We ran PBE on TaSbO5 in Pm (ε_biax = +0.8% in the (100) plane) and found that its mean electron effective mass is 0.48 m_e.
We ran PBEsol on a sheet of WSe2 (in the WS2 lattice) and found that its mean distance to the nearest neighbour is 2.506 Å, its height between the outermost atoms is 3.451 Å and its mean distance from the Se site to its 3 nearest neighbours is 2.506 Å.
When a sheet of InGaSe2 (+3% biaxial strain in its plane) is calculated with PBEsol, the calculated band gap is 1.17 eV.
When Ta3NbO10 in Amm2 is calculated with LDA, the mean electron effective mass is 0.85 m_e.
When cubic SrSnO3 in Pm-3m is calculated with GW (G₀W₀@LDA), the calculated band gap is 2.60 eV. In experiments on SrSnO3 (Pnma), the optical gap is 3.88 eV (298 K, direct allowed transition, undoped, UV-visible absorption).
When Hf3ZrO8 in P-4m2 is calculated with r²SCAN+rVV10, the formation energy is -3.92 eV/atom.
When NiBr2 in P-3m1 is calculated with rev-vdW-DF2, the elastic constant C44 is 6.46 GPa, the largest spin moment on one atom is 1.346 μB and the Poisson's ratio (Hill average) is 0.271. Measurements on NiBr2 (R-3m) find an ordered moment of 2 μB (for Ni).
We ran PBE+D3(BJ) on NbPCl in P-6m2 (P = 1.5 GPa) and found that its lattice constant a is 3.233 Å, its lattice constant c is 23.73 Å, its density is 4.927 g/cm³, its mean distance to the nearest neighbour is 2.490 Å, its shortest distance from Nb to its first shell of neighbours is 2.427 Å and its longest distance from Nb to its first shell of neighbours is 2.538 Å.
When Mn2NiGaN in P4/mmm (+5.4% shear strain between [001] and [100]) is calculated with LDA, the net magnetic moment is 0.58 μB/atom.
When LiCaHSnO4 in P2_1 is calculated with PBE+D3(BJ) (remark: doubtful), the hole mass (harmonic mean over directions) is 2.110 m_e.
We ran PBEsol on a sheet of Bi2S3 and found that its ionization energy is 6.39 eV.
When SnSi3C4 in P3m1 is calculated with PBE0, the calculated band gap is 2.64 eV.
When CuAlPt2F12 in P-1 is calculated with r2SCAN, the lattice constant a is 4.966 Å, the lattice constant b is 5.336 Å, the lattice constant c is 8.727 Å, the density is 6.010 g/cm³ and the mean distance to the nearest neighbour is 1.889 Å.
We ran PBE on CdZnTe2 in P3m1 and found that its volume is 32.8 Å³/atom.
We ran PBEsol on Ga2In2AsSb3 in Pm (ε_biax = -1% in the (100) plane) and found that its volume is 29.5 Å³/atom.
When Ag2CuIn in P3m1 (P = 2 GPa) is calculated with r2SCAN, the volume is 17.4 Å³/atom.